First-principles data

| Crystal | Symmetry | System | Functional | Remark | Result | experiment |
|---|---|---|---|---|---|---|
| Ca₄YScTe₆ | No. 12 | - | r2SCAN meta-GGA | - | volume 30.3 Å³/atom | - |
| Li₂NaInCl₆ | No. 146 | -0.8% biaxial strain parallel to (101̄0) | HSE06 hybrid DFT | without LO-TO splitting | top optical phonon 281 cm-1 | - |
| Y2Ni2Te | P-6m2 | +2% biaxial strain in the (0001) plane | r2SCAN meta-GGA | - | lattice constant a 4.105 Å; lattice constant c 7.776 Å; density 6.187 g/cm³; mean distance to the nearest neighbour 2.765 Å; shortest distance from Te to its first shell of neighbours 3.188 Å; longest distance from Te to its first shell of neighbours 3.188 Å | - |
| Mg₂SiO₄ | No. 164 | uniaxial [11̄00] strain of +2.4% | DFT (PBEsol) | without LO-TO splitting | top optical phonon 954 cm-1 | unstrained Mg2SiO4 (spinel, Fd-3m): highest zone-centre phonon = 837 cm⁻¹ (powder, micro-Raman) |
| Ga₄Al₃PAs₆ | No. 160 | uniaxial [0001] strain of -1.5% | r2SCAN meta-GGA | - | energy relative to the unstrained cell 2.297 meV/atom; uniaxial stress, positive in tension -2.186 GPa | - |
| Al₂CS | No. 115 | pressure: 3 GPa | DFT (PBEsol) | - | volume 14.8 Å³/atom | - |
| Al₄NPAs₂ | No. 38 | - | r2SCAN meta-GGA | - | energy of formation -0.63 eV/atom | - |
| NiCuPb₂ | No. 164 | at the lattice parameters of NiCuSb₂ | PET-OMat-S (machine-learned potential) | - | lowest optical phonon at the zone centre (negative if imaginary) 98.73 cm⁻¹ | - |